Simulation summary

AgZn2InSe4 (I-42m) was studied in LDA (VWN), where its calculated smallest direct gap equals 0.256 eV.
Within GAM, ordered AlAs0.4Sb0.6 (Imm2) is found to have a calculated smallest direct gap of 0.839 eV.
RbSnP (R3m) was studied in LDA, where its calculated smallest direct gap equals 0.593 eV.
Within WC, α-SnS (Pnma) (-1.5% biaxial strain in the (001) plane) is found to have a calculated smallest direct gap of 1.058 eV. In experiments on unstrained SnS (alpha-SnS, orthorhombic Pnma), the smallest direct gap is 1.3 eV (single crystal, 300 K, spectroscopic ellipsometry).
Within evGW0@PBEsol, CoAsO4 (C2/m) (at 2 GPa) is found to have a calculated smallest direct gap of 2.905 eV.
Within GGA-PBEsol, BaTiTa2O8 (C2/m) is found to have a calculated smallest direct gap of 3.129 eV.
CuCd2AlS4 (I-4) was studied in B3PW91, where its calculated smallest direct gap equals 2.487 eV.
Within HSEsol, Mg3SnTe4 (R-3m) is found to have a calculated smallest direct gap of 1.559 eV.
Within HSE06, YAsS2 (Cm) is found to have a calculated smallest direct gap of 1.762 eV.
Within TASK, BiTlSe3 (R3m) is found to have a calculated smallest direct gap of 1.236 eV.
Li2Be2PSb (P4mm) (on the lattice of Li2Be2PAs) was studied in M06-2X, where its calculated smallest direct gap equals 3.304 eV.
Cd4HgTe5 (I-4m2) was studied in HSE06, where its calculated smallest direct gap equals 1.123 eV. Experiment gives Cd4HgTe5 (alloy, F-43m) a band gap of 1.05 eV (300 K, optical transmission).
cadmium silicon phosphide chalcopyrite ([110] axis strained uniaxially by +1.2%) was studied in RS-DDH, where its calculated smallest direct gap equals 1.861 eV. In experiments on unstrained CdSiP2 (chalcopyrite, I-42d), the smallest direct gap is 2.75 eV (300 K, electroreflectance).
Sr2AgAuO4 (C2/m) (+1% biaxial strain in the (100) plane, other dimensions held) was studied in PBEsol+D3(BJ), where its calculated smallest direct gap equals 0.892 eV.
ordered CdSe0.5Te0.5 (R3m) ([0001] axis strained uniaxially by -1%) was studied in GGA-PBEsol, where its calculated smallest direct gap equals 0.158 eV.
Within sX-LDA, Ba2SrAl2As4 (C2/m) is found to have a calculated smallest direct gap of 0.582 eV.